bismoclite (bismuthyl chloride); PBE; magnetization M: 0.00 μ_B/atom
KNa3FeO5 (potassium sodium iron oxide) in P-1; r2SCAN+U; magnetization M: 0.00 μ_B/atom
Li3CoH6 (lithium cobalt hydride) in Fm-3m, treated as non-magnetic; r2SCAN; E_f: -0.36 eV/atom
Li8CeC (lithium cerium carbide) in I4/mmm; r2SCAN; E_f: 0.01 eV/atom
Ni3MnO4 (nickel manganese oxide) in I4/mmm, double counting: following, kelvin: 600; PBEsol+DMFT at 600 K; DMFT magnetic-ion character of the band-edge states (lesser of the two edge values, 0 if there is no gap or a broad band defines it): 0.0 %
LiPbF3 (lithium lead fluoride) in R-3c; r2SCAN+rVV10; calculated density: 7.75 g/cm³; cohesive energy per atom: 4.30 eV/atom
CuZrI6 (copper zirconium iodide) in C2; r2SCAN+rVV10; E_f: -0.69 eV/atom
Hf3Re3B2As in P-6; r2SCAN; shear elastic modulus: 139 GPa; Young's modulus: 351 GPa
RbK3S2 (rubidium potassium sulfide) in P4mm; r2SCAN; magnetization M: 0.00 μ_B/atom
TcCl4 in Fdd2; r2SCAN+rVV10; magnetization M: 0.00 μ_B/atom
In5P3S3 in Pmm2; r2SCAN+rVV10; calculated density: 4.39 g/cm³; energy above the lowest-energy combination of other phases: 42 meV/atom; cohesive energy per atom: 3.51 eV/atom
thallium lead triiodide in Cmcm; HSEsol; calculated electronic band gap: 2.68 eV; vs observed: band gap = 2.25 eV (single crystal)
NBT in R3; r2SCAN; E_f: -2.64 eV/atom
CsTaS3 (cesium tantalum sulfide) in P63mc; PBE; calculated density: 4.55 g/cm³; energy above the lowest-energy combination of other phases: -19 meV/atom; cohesive energy per atom: 4.77 eV/atom
Lu2O2(SeO4) in C2/c; HSE06; E_f: -2.33 eV/atom
KY5Ag4O10 (potassium yttrium silver oxide) in R-3m; r2SCAN; E_f: -2.59 eV/atom
Li2Hf2As3 (lithium hafnium arsenide) in R-3m; r2SCAN; shear elastic modulus: 54 GPa; Young's modulus: 132 GPa
MnVF6 in P-1; r2SCAN+U; calculated density: 3.44 g/cm³; energy above the lowest-energy combination of other phases: -35 meV/atom
Hf2ZrO6 (hafnium zirconium oxide) in Pmn21; HSE06; calculated Eg^dir: 5.55 eV
Li7N2F in Cm; r2SCAN; average volume per atom: 11.0 Å^3/atom
Cs2Co2Sn3O10 (cesium cobalt tin oxide) in C2/m; r2SCAN; magnetization M: 0.00 μ_B/atom
Mn6As2Se3 in R3m; r2SCAN+rVV10; calculated density: 5.69 g/cm³; energy above the lowest-energy combination of other phases: 32 meV/atom; cohesive energy per atom: 3.84 eV/atom
Li2HfMoO4 (lithium hafnium molybdenum oxide) in I-4m2; r2SCAN; B0: 163 GPa
Cs3Cl4 (cesium chloride) in I4/mmm; PBE; average volume per atom: 49.8 Å^3/atom
Ruddlesden-Popper Sr2TiO4 in I4/mmm; r2SCANh; average volume per atom: 13.5 Å^3/atom; vs observed: volume = 13.58 Å³/atom (diffraction)
aluminium selenide in Cc; HSEsol; average volume per atom: 24.5 Å^3/atom
K2CaPdF6 (potassium calcium palladium fluoride) in R-3; HSE06; E_f: -2.79 eV/atom
strontium zinc tantalate in P-3m1; r2SCAN; E_f: -3.10 eV/atom
TlScF4 (thallium scandium fluoride) in P4/mbm; r2SCAN+rVV10; E_f: -3.49 eV/atom
Li4SeO5 in C2/c; r2SCAN; magnetization M: 0.00 μ_B/atom
Mn2GeAs in P-6m2; r2SCAN; magnetization M: 1.66 μ_B/atom
Co3MnO6 in R3; PBE; magnetization M: 0.10 μ_B/atom